First-principles data

compound & space group & system & functional & remark & result & observed \\
\hline
orthorhombic C₅H₅Br₂N & Pca2₁ & at p = 4.5 GPa & r2SCAN+D3(BJ) & - & a-axis length 14.30 Å; lattice parameter b 3.799 Å; length of lattice vector c 10.34 Å; density 2.827 g/cm³; mean nearest-neighbour distance 1.227 Å; shortest N–neighbor distance in the first coordination shell 1.059 Å & C5H5Br2N (Pca21): a = 14.273, b = 4.601, c = 10.753 Å (297 K, X-ray diffraction, on the paper's own axes) \\
triclinic C₅H₄N₂O₃Te₂ & P1̄ & - & HSE06+D3(BJ) & doubtful & harmonic average of the effective mass of holes over crystal directions 2.166 m0 & - \\
orthorhombic Hf₄TiMo & Amm2 & at p = 4 GPa & PBEsol+DMFT & - & largest long-lived d-shell local moment in the paramagnetic state 0.273 μ_B; largest instantaneous d-shell magnetic moment 1.695 μ_B; mass enhancement m*/m 1.094 & - \\
monoclinic HfSn₄S₈Se₂ & C2/m & - & r2SCAN+D3(BJ) & - & density 4.995 g/cm³; mean nearest-neighbour distance 2.574 Å; a-axis length 22.92 Å; lattice parameter b 3.675 Å; length of lattice vector c 8.701 Å; lattice angle β of the conventional cell 104.3 deg & - \\
triclinic C₂₀H₁₀N₂ & P1̄ & at p = 2 GPa & TASK & doubtful & harmonic average of the effective mass of holes over crystal directions 2.329 m0 & - \\
Au2GeS3 & Imm2 & - & GGA-PBEsol & - & density of states within about 0.2 eV of the Fermi energy 0.254 states/eV per atom & - \\
tetragonal Ti₇Bi & I4/mmm & - & MACE-MPA-0 (machine-learned potential) & - & atomic volume 18.0 Å³ per atom & - \\
VPt3Se6Te2 & P3m1 & +1% uniaxial strain along [11-20] & HSE06+D3(BJ) & - & net magnetization 0.14 Bohr magnetons per atom & - \\